crystal & space group & case & experiment & method & volume [Å³ per atom] \\
\hline
Sn & Imma & -3% biaxial strain in the (001) plane & unstrained Sn (I41/amd): volume 27.05 Å³/atom (diffraction) & PBE & 28 \\
AlMg & Imma, orthorhombic & - & - & PBE & 19 \\
Fe$_3$Li$_2$TeO$_8$ & P6$_3$mc, hexagonal & at 3 gigapascals & - & PBE & 10 \\
Ni$_5$Pt$_2$Fe & P4/mmm, tetragonal & under biaxial strain of +0.75% in the (001) plane & - & EAM (force field) & 12 \\
Al$_2$MgAs$_2$ & R$\bar{3}$m, rhombohedral & - & - & PBE+D3(BJ) & 21 \\
ordered Mg$_{0.25}$Zn$_{0.75}$O & P3m1, trigonal & +1.5% [0001] uniaxial strain & - & PBEsol & 12 \\
PtPdGeSi & Pm, monoclinic & - & - & PBEsol & 15 \\
β-silicon nitride & - & under biaxial strain of +1.5% in the (0001) plane & unstrained Si3N4 (P63/m): volume 10.39 Å³/atom (200 K, diffraction) & GFN1-xTB (tight binding) & 12 \\
zirconium diselenide & Pa$\bar{3}$, cubic & - & - & PBE+D3(BJ) & 24 \\
ZnN$_2$O$_6$ & Pa$\bar{3}$, cubic & under biaxial strain of -4.5% in the (110) plane & - & SevenNet-0 (machine-learned potential) & 12 \\
CuAu-ordered Al$_{0.5}$Ga$_{0.5}$N & P$\bar{4}$m2, tetragonal & under biaxial strain of +1% in the (001) plane & - & PET-MAD-S 1.6+D3(BJ) (machine-learned potential) & 11 \\
ScSbSe$_2$Te & R3m, rhombohedral & - & - & optB88-vdW & 28 \\
W$_3$NbS$_7$Se & Pm, monoclinic & - & - & GFN1-xTB (tight binding) & 17 \\
ScInAl2N4 & P4/mmm & - & - & SCAN & 10 \\
Mo$_3$TaN$_4$ & R$\bar{3}$m, rhombohedral & - & - & PBE & 10 \\
Zn2SSe & P3m1 & -1.5% biaxial strain in the (0001) plane & - & revPBE+D3 & 20 \\
AgH$_2$N & I$\bar{4}$, tetragonal & at 2 gigapascals & - & PBEsol & 10 \\
MnCaF$_4$ & I4/mcm, tetragonal & - & - & PBEsol & 13 \\
ThGa12 & Fm-3m & - & - & PET-OMat-S (machine-learned potential) & 23 \\
ordered PbSe$_{0.5}$Te$_{0.5}$ & R$\bar{3}$m, rhombohedral & under biaxial strain of +1% in the (0001) plane & - & PET-MAD-S 1.6 (machine-learned potential) & 33 \\
In4PN3 & P-43m & - & - & r2SCAN & 18 \\
WPBi & Pmn2$_1$, orthorhombic & - & - & PBE & 21 \\
Al$_4$P$_2$AsSb & Pmm2, orthorhombic & - & - & PBE & 24 \\
ordered Sn$_{0.125}$Si$_{0.875}$ & P3m1, trigonal & under biaxial strain of -1% in the (0001) plane & - & r2SCAN & 21 \\
spinel magnesium indium oxide & Fd$\bar{3}$m, cubic & at 15 gigapascals & - & PBEsol & 12 \\
HfGePbO6 & P2 & - & - & PET-OMAD-S+D3(BJ) (machine-learned potential) & 21 \\
InPtBa & P$\bar{6}$m2, hexagonal & - & - & PBEsol & 29 \\
NbTaAg$_2$O$_6$ & R$\bar{3}$, rhombohedral & - & - & LDA & 12 \\
t-selenium & - & - & volume 27.10 Å³/atom (diffraction) & PET-OMat-S (machine-learned potential) & 30 \\
copper gallium oxide & Cmmm, orthorhombic & - & CuGaO2 (R-3m): volume 11.32 Å³/atom (diffraction) & PBE & 13 \\
Sn$_2$CuAu & P$\bar{3}$m1, trigonal & - & - & PBE & 21 \\
B$_2$NAs & P$\bar{4}$m2, tetragonal & -1% [001] uniaxial strain & - & PET-OMat-S (machine-learned potential) & 10 \\